DFT results

Bi1 Cl12 Cs4 Ta1 (No. 164) was studied in DFT (PBE) (remark: doubtful), where its mean electron mass equals 4.03 electron masses. CoFePt2Ni4 (Pmmm) (+1.6% biaxial strain in the (001) plane, other dimensions held) was studied in DFT (LDA), where its mean distance to the nearest neighbour equals 2.548 Å, its shortest distance from Co to its first shell of neighbours equals 2.545 Å and its longest distance from Co to its first shell of neighbours equals 2.575 Å. Within DFT (LDA), Cu1 Ge1 O2 (No. 129) (2.5 GPa) is found to have a volume of 13 Å³ per atom. When unstrained N8 Si6 Sr1 (Imm2) is measured, the band gap is 3.6 eV (powder, diffuse reflectance edge). Within PBE0@PBE, N8 Si6 Sr1 (No. 44) (shear strain of +4.5% between the [001] and [100] directions) is found to have a computed band gap of 5.1 eV. C6 Si5 Sn1 (No. 8) ([001] axis strained uniaxially by +0.75%) was studied in SevenNet-l3i5 (machine-learned potential), where its volume equals 11 Å³ per atom. Measurements on ZrO2 (monoclinic, P21/c) find a smallest direct gap of 5.3 eV (electron energy loss spectroscopy). Within GW (G0W0@PBE), cubic ZrO₂ (No. 225) is found to have a computed smallest direct gap of 5.270 eV. Au1 In3 Sn4 (No. 12) was studied in DFT (PBE), where its mean distance from the In site to its 8 nearest neighbours equals 3.241 Å. Within PET-OMAD-S (machine-learned potential), Mg4 N4 Zr1 (No. 215) ((001) plane strained biaxially by +1%) is found to have a volume of 13 Å³ per atom. As2 Ga1 In2 P1 (No. 8) was studied in DFT (PBEsol), where its bulk modulus equals 62 GPa. Within PBE+D3(BJ), Hf1 Pt1 Se2 Te2 (No. 6) (-4.5% (100) biaxial strain, out-of-plane dimension fixed) is found to have a density of states within about 0.2 eV of the Fermi level of 0.339 states/eV per atom, an energy relative to the unstrained cell of 42.82 meV/atom and a mean in-plane stress, positive in tension of -6.725 GPa. Cd3 Hg1 S5 Zn1 (No. 8) was studied in DFT (r2SCAN), where its volume equals 24 Å³ per atom. NaGaSeTe (P63mc) was studied in PBE+D3, where its density of states within about 0.2 eV of the Fermi level equals 0.961 states/eV per atom. BiNbTe4 (P-6m2) was studied in PBE+D3(BJ), where its energy of formation equals -0.1 eV per atom. Ca2 O6 Sn1 Zr1 (No. 225) (10 GPa) was studied in DFT (PBEsol), where its computed smallest direct gap equals 4.131 eV. Within MACE-MPA-0 (machine-learned potential), Ru2Ni (C2/m) is found to have a shear modulus (Hill average) of 124.0 GPa and a Young's modulus (Hill average) of 321.3 GPa. Within PBE+U, Cr3 Li1 Mg1 O7 (No. 11) is found to have an energy of formation of -2.3 eV per atom.